Calculated properties

TiV2O4 in Imma by r2SCAN+U → volume per atom 11.1 Å³/atom
La6UO12 in R-3, No. 148 by HSE → volume per atom 16.5 Å³/atom [experiment: volume 16.62 Å³/atom (diffraction)]
MnPd5 in P-62m by r²SCAN → volume per atom 15.0 Å³/atom
CrTaO4 in I4_1md, No. 109 by r²SCAN → volume per atom 10.9 Å³/atom
Zn2SiSe4 in I-4, No. 82 by r²SCAN → volume per atom 23.3 Å³/atom
CuCdF4 in P2_1/c, No. 14 by r2SCAN+U → volume per atom 13.4 Å³/atom [experiment: CuCdF4 (I4/mcm): volume 12.21 Å³/atom (293 K, diffraction)]
PdSe2I6 in P-1, No. 2 by optB86b-vdW → volume per atom 35.4 Å³/atom
Cu5V2O10 in P2_1/c, No. 14 by r2SCAN+U → volume per atom 11.6 Å³/atom [experiment: volume 11.50 Å³/atom (diffraction)]
HfTi2C3 in Immm by r²SCAN → volume per atom 11.0 Å³/atom
Cs3AuGe4 in Pmmn, No. 59 by r²SCAN → volume per atom 36.8 Å³/atom [experiment: volume 35.69 Å³/atom (diffraction)]
δ-FeAl3Si2 in Pbcn, No. 60 by GGA-PBEsol → volume per atom 14.2 Å³/atom
InMoF6 in R-3, No. 148 by r2SCAN+U → volume per atom 14.4 Å³/atom
CaB2C6 in Fmm2, No. 42 by r²SCAN → volume per atom 11.4 Å³/atom
Zr2Nb in P4/nmm, No. 129 by r²SCAN → volume per atom 21.5 Å³/atom
Fe13Si2 in P-1, No. 2 by r²SCAN → volume per atom 11.5 Å³/atom
SrPt4Ge2 in P4_2/mnm, No. 136 by r²SCAN → volume per atom 17.8 Å³/atom
Mn2RuGe in F-43m, No. 216 by r²SCAN → volume per atom 13.5 Å³/atom
Ta2NbRe in Fm-3m, No. 225 by r²SCAN → volume per atom 16.9 Å³/atom
SrRh2H7 in Cmmm, No. 65 by r²SCAN → volume per atom 8.8 Å³/atom
K5AgI4 in I4/mmm by r²SCAN → volume per atom 44.2 Å³/atom
Cd3BeTe4 in I-42m, No. 121 by r2SCAN+rVV10 → volume per atom 31.1 Å³/atom
ordered V3W1.5Mo0.5 in P2_1/m, No. 11, no spin by r²SCAN → volume per atom 14.2 Å³/atom
NaMgAs in F-43m, No. 216 by r²SCAN → volume per atom 22.8 Å³/atom [experiment: NaMgAs (P4/nmm): volume 23.26 Å³/atom (diffraction)]
gasparite-(La) (LaAsO4) by HSE → volume per atom 13.9 Å³/atom